Calculated properties

Compound; Symmetry; System; experiment; Method; Remark; Result
Zn3AsCl3; Pm; neutral Zn vacancy (site 2 of 3), 28-atom cell; -; r²SCAN; -; "calculated maximum gap around the Fermi energy 1.329 eV; calculated E_LUMO − E_HOMO 1.329 eV"
orthorhombic Si2CN4; Aea2; Ge substitutional on C, substituted fraction x = 1/4; -; HISS+SOC; -; "calculated maximum gap around the Fermi energy 4.968 eV; calculated E_LUMO − E_HOMO 4.968 eV"
monoclinic ordered In0.6Al0.4P; Cm; neutral Al-on-In antisite defect (site 2 of 3), 30 atoms/cell; In0.6Al0.4P (alloy, P63mc): band gap = 2.23 eV (nanostructure, 300 K, photoluminescence); HSE; -; "calculated maximum gap around the Fermi energy 2.258 eV; calculated E_LUMO − E_HOMO 2.258 eV"
hexagonal zirconium(IV) selenide; P6_3/mmc; P substitutional on Se (site 2 of 2), substituted fraction x = 1/24; undoped ZrSe2 (phase not stated): band gap = 1.2 eV (single crystal, 298 K, indirect, E perpendicular to c, optical transmission); HSE06+D3(BJ); -; "calculated maximum gap around the Fermi energy 0.733 eV; calculated E_LUMO − E_HOMO 0.000 eV"
BaWO4; C2/c; Ca substituting for W, 1 in 4; -; HSE; -; "calculated maximum gap around the Fermi energy 3.068 eV; calculated E_LUMO − E_HOMO 3.068 eV; total spin moment ms of the cell 4 μB; largest atomic spin magnetic moment 0.897 μB"
monoclinic SnPtS3Se; Cm; Al substitutional on Pt, substituted fraction x = 1/6; -; r2SCAN+D3(BJ); -; "calculated maximum gap around the Fermi energy 0.828 eV; calculated E_LUMO − E_HOMO 0.000 eV"
cubic ordered Sr0.75Ca0.25O; Pm-3m; N substitutional on O (next to 6 Sr), substituted fraction x = 1/16; -; r²SCAN; -; "calculated maximum gap around the Fermi energy 2.666 eV; calculated E_LUMO − E_HOMO 0.000 eV"
Ta2SnO6; C2/c; -; -; HISS; -; "calculated maximum gap around the Fermi energy 3.402 eV; calculated E_LUMO − E_HOMO 3.402 eV"
Ba2WO5; Pnma; Ca substituting for W, 1 in 4; undoped Ba2WO5 (Pnma): band gap = 3.9 eV (powder, UV-vis diffuse reflectance); HISS; doubtful; calculated maximum gap around the Fermi energy 2.562 eV
Mg2GeO4; Fd-3m; Cu substituting for Ge, 25% Cu; Mg2GeO4 (spinel, Fd-3m): optical gap = 5.1 eV (film, spectroscopic ellipsometry); HISS; -; "calculated maximum gap around the Fermi energy 3.476 eV; calculated E_LUMO − E_HOMO 2.224 eV; total spin moment ms of the cell 3 μB; largest atomic spin magnetic moment 1.153 μB"
cubic Zn4P6N12S; I-43m; Sn substitutional on P, substituted fraction x = 1/12; -; HSE; -; "calculated maximum gap around the Fermi energy 5.044 eV; calculated E_LUMO − E_HOMO 0.000 eV; total spin moment ms of the cell 1 μB; largest atomic spin magnetic moment 0.090 μB"
trigonal Ba3SrTa2O9; P-3m1; Rb substitutional on Ba (12-fold site), 16.7% Rb-doped; -; HISS; -; "calculated maximum gap around the Fermi energy 5.040 eV; calculated E_LUMO − E_HOMO 0.000 eV; total spin moment ms of the cell 1 μB; largest atomic spin magnetic moment 0.172 μB"
monoclinic Y2NiF8; C2/m; -; -; r²SCAN; -; "calculated maximum gap around the Fermi energy 3.277 eV; calculated E_LUMO − E_HOMO 3.277 eV"
monoclinic Ba2BiTaO6; C2/m; Ni substitutional on Bi, substituted fraction x = 1/4; Ba2BiTaO6 (R-3): band gap = 3.2 eV (film, 40 nm, optical absorption); HSE; doubtful: the moment doesn't fit the electron count, so bands are partly filled on this k-mesh; "calculated maximum gap around the Fermi energy 2.994 eV; calculated E_LUMO − E_HOMO 0.000 eV; total spin moment ms of the cell 2 μB; largest atomic spin magnetic moment 1.780 μB"
niobium trisulphide-I; P-1; Si substitutional on S (site 4 of 6), substituted fraction x = 1/24; undoped NbS3 (P-1): band gap = 1.0 eV (photoconduction edge); GW (G₀W₀@r2SCAN); -; "calculated maximum gap around the Fermi energy 0.786 eV; calculated E_LUMO − E_HOMO 0.786 eV"
orthorhombic lithium zinc orthogermanate; Pmn2_1; -; -; r²SCAN; -; "calculated maximum gap around the Fermi energy 3.829 eV; calculated E_LUMO − E_HOMO 3.829 eV"
rhombohedral BeHgS2; R3m; neutral Hg vacancy, 28 atoms/cell; -; HSE; -; "calculated maximum gap around the Fermi energy 1.792 eV; calculated E_LUMO − E_HOMO 0.000 eV"
orthorhombic Ga2Al5N7; Imm2; O substitutional on N (site 2 of 4), 7.14% O-doped; -; HSE12s; doubtful: a hybrid seldom loses a moment, so this one has probably kept a false state from its start; "calculated maximum gap around the Fermi energy 3.458 eV; calculated E_LUMO − E_HOMO 0.000 eV; total spin moment ms of the cell 0.000 μB; largest atomic spin magnetic moment 0.000 μB"
phenacite-type trigermanium tetranitride; -; Ta substitutional on Ge, substituted fraction x = 1/12; -; HISS; -; "calculated maximum gap around the Fermi energy 3.070 eV; calculated E_LUMO − E_HOMO 0.927 eV; total spin moment ms of the cell 1 μB; largest atomic spin magnetic moment 0.399 μB"
tetragonal ordered LiIn0.5Ga0.5Se2; I-4; -; -; HSE; -; "calculated maximum gap around the Fermi energy 2.850 eV; calculated E_LUMO − E_HOMO 2.850 eV"
monoclinic Na2MgZrSe4; P2/m; neutral Se vacancy (next to 2 Mg, 3 Na and 1 Zr), 32 atoms/cell; -; DD-RSH-CAM; -; "calculated maximum gap around the Fermi energy 1.702 eV; total spin moment ms of the cell 0.000 μB; largest atomic spin magnetic moment 0.000 μB"
cubic Ba2MgSeO6; Fm-3m; neutral O vacancy, 40 atoms/cell; -; GGA-PBEsol; doubtful; calculated maximum gap around the Fermi energy 1.127 eV
Bi5SbSe2Te7; P1; P substituting for Se (next to 6 Bi), 1 in 4; -; HSE06+D3(BJ); -; "calculated maximum gap around the Fermi energy 0.327 eV; calculated E_LUMO − E_HOMO 0.000 eV"
rhombohedral Sr2CuO2Br; R-3m; I substitutional on Br, substituted fraction x = 1/4; -; HSE; -; "calculated maximum gap around the Fermi energy 4.139 eV; calculated E_LUMO − E_HOMO 4.139 eV"